{"compound": "Cd₂B₂O₅", "space_group": "P1̄", "system": "(010) in-plane biaxial strain of +1%", "method": "PBE", "remark": "doubtful", "hole effective mass (harmonic mean over directions) [m₀]": 3.988}
{"compound": "Nd4Ni13B4", "space_group": "Cmmm", "method": "PBE", "a-axis lattice constant [angstrom]": 12.15, "cell parameter along the b axis [angstrom]": 12.23, "unit-cell edge length c [angstrom]": 3.951}
{"compound": "Ru₃Co₅", "space_group": "Pmm2", "system": "(010) in-plane biaxial strain of -3%", "method": "LDA", "longest Co bond length in the first coordination shell [angstrom]": 2.640, "strain perpendicular to the (010) plane [%]": 2.164}
{"compound": "Pd₆GeSi₂", "space_group": "P6̄2m", "method": "MACE-MPA-0 (machine-learned potential)", "mean atomic volume [Å³ per atom]": 14.8}
{"compound": "Ge₂Sn₃SiN₈", "space_group": "Pm", "system": "+1.5% biaxial (100) strain at constant perpendicular cell length", "method": "r2SCAN", "electron effective mass m* [m₀]": 0.19}
{"compound": "BaSrZrNbO₆", "space_group": "F4̄3m", "system": "(110) in-plane biaxial strain of -0.8%", "method": "RPBE", "electronic DOS in a window of about ±0.2 eV centered on the Fermi energy [states/eV per atom]": 0.203}
{"compound": "ordered Si₀.₅Ge₀.₅", "space_group": "Pmma", "system": "(100) in-plane biaxial strain of +2.4%", "method": "GFN1-xTB (tight binding)", "remark": "without LO-TO splitting", "ω_max(Γ) [cm^-1]": 415, "measured": "Si0.5Ge0.5 (diamond-type random alloy, Fd-3m): highest zone-centre phonon 490 cm⁻¹ (film, 300 K, Raman scattering)"}
{"compound": "ZrTi₂NiSi₄", "space_group": "Pm", "method": "PET-OMat-S (machine-learned potential)", "Voigt–Reuss–Hill shear modulus [GPa]": 48.51, "Young's modulus E in the Hill approximation [GPa]": 127.8}
{"compound": "Zr₄AlInN₂", "space_group": "P6̄m2", "method": "LDA", "mean atomic volume [Å³ per atom]": 16.2}
{"compound": "Ti₂PdCu", "space_group": "Pmm2", "method": "EAM (force field)", "remark": "without LO-TO splitting", "ω_max(Γ) [cm^-1]": 272}
{"compound": "chalcopyrite CuGaS2", "space_group": "I-42d", "method": "PBEsol", "computed bandgap [eV]": 0.71, "measured": "band gap 2.4 eV"}
{"compound": "ordered Ge₁.₅Si₁.₅N₄", "space_group": "Cc", "method": "PBE+D3(BJ)", "electron effective mass m* [m₀]": 0.41}
{"compound": "Al4AsP3", "space_group": "P-43m", "method": "PBEsol", "ΔHf [eV atom⁻¹]": -0.52}
{"compound": "PtPd₂NiSi₄", "space_group": "P4mm", "system": "(001) in-plane biaxial strain of -1.2%", "method": "PBEsol", "mean atomic volume [Å³ per atom]": 13.3}
{"compound": "SnZr₂CGe₂", "space_group": "P3m1", "method": "rev-vdW-DF2", "ΔHf [eV atom⁻¹]": 0.16}
{"compound": "InTaC₂", "space_group": "P6₃mc", "system": "constrained to the InVC₂ lattice", "method": "PBEsol", "remark": "doubtful", "ε(0)": 18.4}
{"compound": "V₂As₂P", "space_group": "C2/m", "method": "PBE", "magnetic moment per atom [μ_B/atom]": 0.00}
{"compound": "CoPtAl₅", "space_group": "Cm", "system": "constrained to the CoNiAl₅ lattice", "method": "PBEsol", "mean nearest-neighbor separation [angstrom]": 2.499, "mean Pt-site bond distance (CN = 12) [angstrom]": 2.722}
{"compound": "PdSi", "space_group": "P2₁3", "method": "MS2", "electronic DOS in a window of about ±0.2 eV centered on the Fermi energy [states/eV per atom]": 0.312}
{"compound": "Ga2NP", "space_group": "Pm", "method": "PBEsol", "a-axis lattice constant [angstrom]": 6.072, "cell parameter along the b axis [angstrom]": 3.505, "unit-cell edge length c [angstrom]": 11.59, "D_calc [g/cm3]": 4.963, "mean nearest-neighbor separation [angstrom]": 2.076, "cell angle beta (conventional cell) [degrees]": 90.18}
{"compound": "ordered Sn₁.₅Si₀.₅C", "space_group": "P3m1", "system": "(0001) in-plane biaxial strain of -1.2%", "method": "rVV10", "electronic DOS in a window of about ±0.2 eV centered on the Fermi energy [states/eV per atom]": 0.269, "E_strain [meV per atom]": 3.651, "direction-averaged in-plane stress σip (positive for tension) [GPa]": -2.600}
{"compound": "ZnGeCl₆", "system": "2D sheet", "method": "PBE+SOC", "valence band maximum below the vacuum level [eV]": 7.45}
{"compound": "HfNbCN", "space_group": "P3m1", "method": "PBE", "ΔHf [eV atom⁻¹]": -0.70}
{"compound": "h-BN", "system": "-1.6% uniaxial deformation along [11̄00]", "method": "LDA", "E_strain [meV per atom]": 6.122, "applied uniaxial stress (σ > 0 for tension) [GPa]": -14.02}